Calculated properties

tetragonal HfPd6Zn intermetallic (P4/mmm, tetragonal), biaxially strained by +0.75% in the (001) plane by r2SCAN+D3(BJ)-ATM -> volume 15 Å³ per atom
tetragonal Hf4Zr intermetallic (I4/m, tetragonal) by DFT-r2SCAN -> volume 23 Å³ per atom
monoclinic Zr3Ti6CN2 (C2/m, monoclinic) by DFT-r2SCAN -> volume 15 Å³ per atom
MgHg2SSe2 (Cmc21) by BLYP -> volume 30 Å³ per atom
tetragonal RhCu2Ga intermetallic (P4/mmm, tetragonal), [110] axis strained uniaxially by +1% by SevenNet-0 (machine-learned potential) -> volume 13 Å³ per atom
triclinic NaBaAgSnTeS3 (P1, triclinic) by DFT-r2SCAN -> volume 28 Å³ per atom
CsK2BiF6 (R3), at 1.5 GPa by CAM-B3LYP -> volume 21 Å³ per atom
hexagonal molybdenum aluminum boride (MoAlB4) (P6/mmm, hexagonal) by DFT-PBEsol -> volume 9 Å³ per atom
K6Zn3O (C2/m) by DFT-PBEsol -> volume 35 Å³ per atom
hexagonal zirconium molybdenum phosphide (ZrMoP) (P-62m, hexagonal) by rMS-RPBEl -> volume 16 Å³ per atom
monoclinic platinum nickel sulfide (PtNiS4) (P2/m, monoclinic) by rVV10 -> volume 18 Å³ per atom
InGaS2 (R3m), -3% biaxial strain in the (0001) plane by rev-vdW-DF2 -> volume 23 Å³ per atom
trigonal calcium zinc phosphide (CaZn2P2) (P-3m1, trigonal), [11-20] axis strained uniaxially by +4.5% by DFT-PBEsol -> volume 19 Å³ per atom; vs experiment: unstrained CaZn2P2 (P-3m1): volume = 19.31 Å³/atom (diffraction)
tetragonal SrMg2Al2 intermetallic (I4/mmm, tetragonal) by DFT-PBEsol -> volume 25 Å³ per atom
monoclinic magnesium cadmium sulfide (MgCd5S6) (Cm, monoclinic) by r2SCAN+rVV10 -> volume 25 Å³ per atom
tetragonal vanadium germanide (VGe2) (I4/mmm, tetragonal) by DFT-r2SCAN -> volume 14 Å³ per atom
tetragonal SrMg6Y intermetallic (P4/mmm, tetragonal) by DFT-PBEsol -> volume 27 Å³ per atom
trigonal barium yttrium sulfide (Ba2YS3) (P-3m1, trigonal) by PET-OMat-S (machine-learned potential) -> volume 28 Å³ per atom
rhombohedral WAl5 intermetallic (R32, rhombohedral), [1-100] axis strained uniaxially by +2.4% by DFT-PBEsol -> volume 15 Å³ per atom
rhombohedral nickel chromium fluoride (NiCrF6) (R-3, rhombohedral) by DFT-PBEsol -> volume 11 Å³ per atom
trigonal NbPt2S2Se4 (P3m1, trigonal) by r2SCAN+rVV10 -> volume 21 Å³ per atom
orthorhombic SrCuO2, biaxially strained by -3% in the (010) plane by PET-OMAD-S (machine-learned potential) -> volume 13 Å³ per atom
tetragonal copper indium gallium selenide (Cu2InGaSe4) (I-42m, tetragonal) by DFT-PBEsol -> volume 23 Å³ per atom
monoclinic Rb2HgBr3Cl (Cm, monoclinic) by DFT-PBEsol -> volume 34 Å³ per atom